With revPBE, we obtain for HgPbO3 (R-3c) a mean atomic volume of 15.1 Å3/atom.
Calculations on TaMoAs2 (P21/m) with PET-MAD-S 1.6 (machine-learned potential) yield a mean atomic volume of 17.1 Å3/atom.
With WC, we obtain for NbSb<sub>2</sub> (C2/m) a near-Fermi-level density of states (DOS, window half-width ≈ 0.4 eV) of 0.250 states/eV per atom.
Calculations on a freestanding sheet of GeSc<sub>2</sub>Se<sub>2</sub>Te<sub>2</sub> (double layer, interlayer rotation 180°, Se at the Te top site) with rev-vdW-DF2 yield a calculated band-gap energy of 0.00 eV.
With HSE06, we obtain for CdHgZn2S4 (P3m1) (1 + 1 superlattice) a calculated band-gap energy of 1.58 eV.
Calculations on TaWSe<sub>2</sub>S<sub>2</sub> (P3m1) (SL with (m, n) = (4, 4)) with PBE yield a calculated band-gap energy of 0.00 eV.
With PBE+D3, we obtain for a freestanding sheet of ordered In<sub>0.5</sub>Ga<sub>0.5</sub>Te (bilayer, 0° twist, Te atop Te) (remark: doubtful) an ionization potential of 5.20 eV.
When CdGa2S4 (I-4) is measured, the hole mass is 0.59 m_e (single crystal, 10 K, analysis of measured exciton spectra). Calculations on defect chalcopyrite CdGa<sub>2</sub>S<sub>4</sub> with PBE yield a direction-averaged hole mass m<sub>h</sub> (harmonic mean) of 0.521 m_e.
With PET-OMat-S (machine-learned potential), we obtain for HfZrNbNiSi4 (Pm) (1 + 1 superlattice) a bulk modulus K of 148 GPa.
With LDA, we obtain for CdHgSTe (P3m1) a mean atomic volume of 28.7 Å3/atom.
With AM05, we obtain for ZrTaN<sub>2</sub> (C2/m) a calculated band-gap energy of 0.00 eV.
Calculations on bulk Janus 3R-MoSSe with PBE+D3(BJ) yield a mean atomic volume of 18.4 Å3/atom.
Calculations on a freestanding sheet of ZrAsBr (2L, parallel, top-layer As over bottom-layer Br) with LDA (remark: doubtful) yield an ionization potential of 4.99 eV.
With WC, we obtain for Sc2InN3 (Immm) (remark: doubtful) a direction-averaged hole mass m<sub>h</sub> (harmonic mean) of 0.579 m_e.
With rev-vdW-DF2, we obtain for a freestanding sheet of WTe<sub>2</sub> a conduction band minimum below the vacuum level of 3.79 eV.
With MACE-MPA-0 (machine-learned potential), we obtain for Hf<sub>2</sub>Mo<sub>2</sub>CN<sub>3</sub> (P3m1) a formation energy from the elements of -0.66 eV per atom.
Calculations on a freestanding sheet of MoSTe (2L, parallel, top-layer Te over bottom-layer Mo) with r2SCAN+D3(BJ) yield an interlayer binding energy E<sub>b</sub> of the two sheets of 0.425 J m⁻².
With PBEsol, we obtain for CrFe (Pm-3m) (SL with (m, n) = (1, 1)) a calculated density of 8.277 g/cm^3, a mean distance to the closest neighbouring atom of 2.413 Å, a lattice constant a of 2.787 Å, an average distance between Cr and its 8 nearest neighbours of 2.413 Å and an average distance between Fe and its 8 nearest neighbours of 2.413 Å.
Calculations on Ga<sub>3</sub>SbPAs (Pmm2) (SL with (m, n) = (1, 1)) with PBEsol yield a mean atomic volume of 23.6 Å3/atom.
Calculations on In<sub>2</sub>MnNi (P4/mmm) with PBE yield a formation energy from the elements of 0.05 eV per atom.
With PBE+D4, we obtain for a freestanding sheet of InSe (2L, θ = 180°, Se-over-hollow registry) an interlayer binding energy E<sub>b</sub> of the two sheets of 0.314 J m⁻².
Calculations on CsLuS2 (R-3m) with r2SCAN yield a mean atomic volume of 27.9 Å3/atom.
With vdW-DF2, we obtain for a freestanding sheet of HfSeTe (bilayer, one layer rotated by 180°, Te directly above Te) (remark: doubtful) a conduction band minimum below the vacuum level of 5.01 eV.
Calculations on ordered Zr<sub>0.5</sub>Ti<sub>0.5</sub>Se<sub>2</sub> (P-3m1) (SL with (m, n) = (2, 2)) with PBE+D3(BJ) yield a calculated density of 5.637 g/cm^3, a mean distance to the closest neighbouring atom of 2.617 Å, a lattice constant a of 3.614 Å, a unit cell dimension c of 23.70 Å, an average distance between Zr and its 6 nearest neighbours of 2.665 Å and an average distance between Ti and its 6 nearest neighbours of 2.570 Å.